Calculated properties

Experiment gives AgCa (Cmcm) a formation enthalpy of -56 kJ/mol (by solution calorimetry). PET-OMat-S (machine-learned potential) gives AgCa in Cmcm, orthorhombic an energy of formation of -0.34 eV/atom.